Computed values

According to r2SCAN, Na2HgBr2I2 (P1) has an effective mass of electrons of 0.55 m0.
At the PET-OMAD-S (machine-learned potential) level, PdSi2 (Fm-3m) shows an aggregate compressional wave velocity VP of 5.000 km s⁻¹, a polycrystalline transverse sound velocity of 0.985 km s⁻¹ and an elastic Debye temperature θD of 133.4 K.
At the HISS level, Sc3Ru2Si (P4/mmm) shows a theoretical Eg of 0.0 eV.
At the r2SCAN+D3(BJ) level, Ta2NbSnS8 (Pmm2) (cell parameters taken from Ta2NbVS8) shows an average nearest-neighbor distance ⟨dNN⟩ of 2.454 angstrom and an avg. NN distance at the Sn site (6 neighbors) of 2.550 angstrom.
At the OFR2 level, RuCo5 (Cmmm) shows a magnetization M of 1.6 μB/atom.
According to PBEsol, Bi2O2S (Pnnm) (+0.5% uniaxial strain along [001]) has a mean atomic volume of 17 Å3/atom.
According to HISS, MnGa4 (Im-3m) (under biaxial strain of +2% in the (001) plane) has a theoretical Eg of 0.0 eV. In the lab, unstrained MnGa4 (Im-3m) shows a band gap of 0 eV (a metal, no gap).
At the r2SCAN level, Ga3Al3P5As (P3m1) shows an E_f of -0.6 eV per atom.
At the LDA level, ordered PdAl0.5In1.5 (Pn-3m) shows a mean atomic volume of 20 Å3/atom.
According to PBEsol+U, Fr2MnI4Cl2 (I4/mmm) has a maximum spin magnetic moment on a single atom of 3.968 Bohr magnetons.
According to PBEsol, MnSnNi10 (C2/m) has a mean atomic volume of 11 Å3/atom.
According to r2SCAN, Mg3Al2O6 (R3m) (remark: without LO-TO splitting) has an ω_max(Γ) of 764 cm^-1.
At the SCAN level, MoCr7 (I4/mmm) (under biaxial strain of -1% in the (001) plane) shows an electronic DOS in a window of about ±0.2 eV centered on the Fermi energy of 0.610 states/eV per atom.
At the MN15-L level, AcInSe2 (P21/m) shows an orientationally averaged effective hole mass (harmonic average) of 1.105 m0.
According to r2SCAN, Cr3Si-type V3Au has a mean atomic volume of 14 Å3/atom. In experiments on V3Au (Pm-3m), the volume is 15.57 Å³/atom (diffraction).
According to HSE06, antifluorite Mg2Si has an E_f of -0.2 eV per atom. Experiment gives it a formation enthalpy of -63.59 kJ/mol (cubic).